According to r2SCAN+rVV10, HgIn2S4 in R3m has a bulk modulus of 75 GPa.
At the r2SCAN level, KAl7Si2F30 in P-3 shows a bulk modulus of 46 GPa.
At the r2SCAN level, NaNi2SnTe2 in P63/mmc shows a bulk modulus of 55 GPa.
At the r2SCAN level, Ni2BiSb in P-6m2 shows a bulk modulus of 113 GPa.
According to r2SCAN, Nd2O3 in P-3m1 has a bulk modulus of 135 GPa. Experiment gives Nd2O3 (P-3m1) a bulk modulus of 136 GPa (powder, high-pressure equation of state).
At the r2SCAN+rVV10 level, K5Bi4SbSe2S8 in R-3m shows a bulk modulus of 44 GPa.
According to r2SCAN, L12 MgPt3 has a bulk modulus of 205 GPa.
According to r2SCAN, ScHf3C4 in P2/m has a bulk modulus of 183 GPa.
According to r2SCAN+rVV10, K12Cd6Te11 in Cm has a bulk modulus of 18 GPa.
At the r2SCAN+U level, Ni11Mn3O16 in C2/m shows a bulk modulus of 181 GPa.
According to r2SCAN, InCr6Te8 in P-3m1 has a bulk modulus of 56 GPa.
At the r2SCAN+rVV10 level, Pd4Au3Bi in I4/mmm shows a bulk modulus of 162 GPa.